DFT results

We ran DFT-PBEsol on Mn3FeHg2Al2 in Fmmm and found that its volume is 14.4 Å³ per atom.
We ran DFT-r2SCAN on HgAlGaSe2Te2 in C2 and found that its volume is 29.6 Å³ per atom.
We ran DFT-PBEsol on InTi2Hf2 in Pmmm, no. 47 (biaxial ε_∥ = -2%, (001) plane) and found that its volume is 19.3 Å³ per atom.
When Cu2Zr2GeSiSb2 in P-4m2, no. 115 is calculated with r2SCAN+SOC, the volume is 18.5 Å³ per atom.
We ran DFT-PBEsol on TaNiPt in C2/m (+3% biaxial strain in the (001) plane) and found that its volume is 14.9 Å³ per atom.
We ran DFT-r2SCAN on rhombohedral bismuth in R-3m, no. 166 (under uniaxial strain of -0.75% in the [11-20] direction) and found that its volume is 36.6 Å³ per atom. Experimentally, unstrained Bi (R-3m) has a volume of 35.38 Å³/atom (diffraction).
We ran DFT-HSE06 on Be2Si2P3As in Pm, no. 6 (P1 ordered phase, 50% dissimilar pairs) and found that its volume is 17.0 Å³ per atom.
When SnPbTe2 in P4/mmm, no. 123 (biaxial ε_∥ = -0.75%, (001) plane) is calculated with DFT-r2SCAN, the volume is 33.2 Å³ per atom.
When Pb4SSe2Te in C2/m (+0.75% biaxial strain in the (001) plane) is calculated with DFT-PBEsol, the volume is 29.1 Å³ per atom.
When 1T-tin diselenide in P-3m1, no. 164 (biaxial ε_∥ = +0.75%, (10-10) plane) is calculated with r2SCAN+D3(BJ), the volume is 26.6 Å³ per atom. When unstrained SnSe2 (P-3m1) is measured, the volume is 25.64 Å³/atom (diffraction).
When Cd3Ag2Au4 in C2/m, no. 12 is calculated with DFT-r2SCAN, the volume is 18.7 Å³ per atom.
When Ni3NbGe2 in P63/mmc, no. 194 is calculated with MACE-MPA-0 (machine-learned potential), the volume is 13.1 Å³ per atom.
We ran DFT-PBEsol on SnY2C in P63/mmc, no. 194 (under uniaxial strain of -2.4% in the [11-20] direction) and found that its volume is 21.5 Å³ per atom.
When HfTiW2C3 in Cm is calculated with DFT-r2SCAN, the volume is 12.0 Å³ per atom.
We ran rev-vdW-DF2 on Fe2BiNbO6 in R3 and found that its volume is 12.0 Å³ per atom.
When SrGeP2O8 in C2/m, no. 12 (biaxial ε_∥ = +1.2%, (001) plane) is calculated with DFT-PBEsol, the volume is 12.4 Å³ per atom. Measurements on unstrained SrGeP2O8 (C2/c) find a volume of 12.17 Å³/atom (293 K, diffraction).